Computed values

Q: What does hybrid DFT (HSE06) give for the (010) surface of SrO2 (space group C2/c) (7.6 Å film)?
A: The mean distance to the nearest neighbour is 1.782 Å, the distance between the film's outermost nuclei is 5.749 Å and the shortest distance between two atoms is 1.455 Å.

Q: What does r2SCAN+rVV10 give for tetragonal Co1 Pd1 Zr4 (101) (space group No. 124) (6.2 Å film)?
A: The work function is 3.67 eV.

Task: estimate the hybrid DFT (HSE06) result for a neutral rhodium-on-silicon antisite in trigonal Al3 Mg3 Rh1 Si2 (space group No. 157) (54-atom cell) (remark: doubtful).
Answer: density of states within about 0.4 eV of the Fermi level 0.265 states/eV per atom

Task: estimate the DFT-PBEsol result for the (101) surface of TiTa (space group P4/mmm) (10.3 Å film).
Answer: work function 3.58 eV

Q: What does PBEsol+DMFT give for a (0001)-cut slab of Hf1 Nb2 Ta2 (about 10 Å thick (on the ordered crystal's own axes), with V for the outermost Ta)?
A: The computed band gap is 0.00 eV.

Q: What does AM05 give for trigonal Mo3 N4 Ti1 (space group No. 156)?
A: The density of states within about 0.4 eV of the Fermi level is 0.417 states/eV per atom.

Task: estimate the HISS result for selenium at the bromine position (6-fold site) in tetragonal ordered Rb0.5Li0.5Br (space group No. 129) (1 in 16).
Answer: net spin moment of the cell 1 μB and largest spin moment on one atom 0.623 μB

Q: What does PBEsol+D3(BJ) give for a (10-10)-cut slab of Ca1 Hg1 Sn1 (about 8 Å thick, with Au for the outermost Hg)?
A: The density of states within about 0.2 eV of the Fermi level is 0.501 states/eV per atom.

Task: estimate the MACE-MPA-0 (machine-learned potential) result for selenium at the arsenic position (site 4 of 4) in monoclinic As4 Ga3 In3 Sb2 (space group No. 6) (1 in 8).
Answer: substitution energy -0.08 eV

Q: What does GW (G₀W₀@r2SCAN) give for a 2D sheet of orthorhombic B1 Se1 (space group No. 42) (4 layers)?
A: The computed band gap is 3.38 eV.

Task: estimate the DFT-PBEsol result for rhombohedral Bi1 N1 Sc3 (space group No. 166).
Answer: density of states within about 0.4 eV of the Fermi level 0.900 states/eV per atom

Task: estimate the DFT-PBEsol result for the (110) surface of SrCa2Ga (space group P4/mmm) (5.3 Å film).
Answer: surface energy 0.52 J/m2

Task: estimate the DFT (r2SCAN) result for hexagonal Bi1 C1 Y3 (10-10) (space group No. 194) (5.8 Å film).
Answer: surface energy 0.56 J/m2

Q: What does DFT (r2SCAN) give for cubic Ba2 Mn1 S6 U1 (space group No. 225)?
A: The volume is 25.0 Å³/atom.

Q: What does hybrid DFT (HSE06) give for the (100) surface of UCuAs2 (space group P4/nmm) (3.9 Å film) (remark: doubtful: it includes the strain energy of another functional's geometry)?
A: The surface energy is 1.11 J/m2.

Task: estimate the DFT-PBEsol result for TiNb2Ge6 (space group C222).
Answer: elastic Debye temperature 502.4 K

Task: estimate the DFT (LDA) result for a neutral F interstitial in Si3C2Ge (space group P-4m2) (48-atom cell, from the pure elements) (remark: doubtful: it includes the strain energy of another functional's geometry).
Answer: formation energy -2.28 eV

Task: estimate the r2SCAN+rVV10 result for the (11-20) surface of Sc2AsTe (space group R-3m) (13.8 Å film).
Answer: density of states within about 0.2 eV of the Fermi level 0.514 states/eV per atom

Q: What does HISS give for hexagonal Ge1 Na1 P1 (11-20) (space group No. 186) (5.4 Å film)?
A: The computed band gap is 1.65 eV.

Q: What does SOGGA11-X give for fluorine at the oxygen position (site 1 of 6) in monoclinic Nb1 O5 Ta1 (space group No. 5) (1 in 30)?
A: The computed widest gap near the Fermi level is 3.288 eV, the computed gap between filled and empty levels is 3.201 eV, the net spin moment of the cell is 1 μB and the largest spin moment on one atom is 0.756 μB.

Task: estimate the vdW-DF-cx result for tetragonal Bi2 La8 Sb5 Si1 (space group No. 122) (far pair) (remark: doubtful: it includes the strain energy of another functional's geometry).
Answer: interaction energy of the pair (negative for attraction) 0.001 eV

Q: What does DFT (r2SCAN) give for Ba2Ge2AsP3 (space group C2)?
A: The transverse speed of sound in a polycrystal is 2.279 km/s and the elastic Debye temperature is 253.6 K.

Task: estimate the HSE06+D3(BJ) result for a neutral selenium vacancy defect (site 2 of 3) in triclinic Hf2 S3 Se3 V1 (space group No. 1) (36-atom cell).
Answer: density of states within about 0.4 eV of the Fermi level 0.015 states/eV per atom, net spin moment of the cell 6 μB and largest spin moment on one atom 1.864 μB

Q: What does DFT (LDA) give for platinum at the osmium position in tetragonal Np1 Os2 Si2 (space group No. 139) (1 in 10)?
A: The density of states within about 0.4 eV of the Fermi level is 1.685 states/eV per atom, the spin polarisation near the Fermi level is 69.23 %, the net spin moment of the cell is 16.52 μB and the largest spin moment on one atom is 3.246 μB.

Q: What does hybrid DFT (HSE06) give for hafnium at the zirconium position in monoclinic C3 N3 Nb2 Zr4 (space group No. 12) (1 in 12)?
A: The density of states within about 0.4 eV of the Fermi level is 0.209 states/eV per atom.

Task: estimate the r2SCAN+rVV10 result for a neutral Se vacancy (site 2 of 6) in NbWSe3Te (space group P3m1) (48-atom cell).
Answer: mean outward shift of the defect site's first shell of neighbours -0.049 Å and largest shift of a host atom 0.073 Å

Task: estimate the DFT (r2SCAN) result for monoclinic Pt1 Sn2 (space group No. 14).
Answer: volume 23.3 Å³/atom
Experiment gives Pt1 Sn2 (Fm-3m) a volume of 22.19 Å³/atom (diffraction).

Task: estimate the DFT-PBEsol result for Cs3RbBa4As2Sb2 (space group I4mm).
Answer: electron effective mass 0.27 m_e

Q: What does DFT-PBEsol give for KVCl6 (space group F-43m) (remark: doubtful)?
A: The electron effective mass is 1.56 m_e.

Q: What does HSE12s give for monoclinic Ag1 Au6 Ba2 Zn1 (010) (space group No. 12) (10.3 Å film)?
A: The computed band gap is 0.00 eV.

Q: What does DFT (LDA) give for a 2D sheet of rhombohedral ordered GaSe0.5S0.5 (space group No. 160) (1 layer) (remark: doubtful: it includes the strain energy of another functional's geometry)?
A: The formation energy is -0.60 eV/atom.

Q: What does N12 give for cadmium at the indium position in hexagonal Cu1 In1 (space group No. 194) (1 in 12) (remark: doubtful: it includes the strain energy of another functional's geometry)?
A: The substitution energy is -0.04 eV.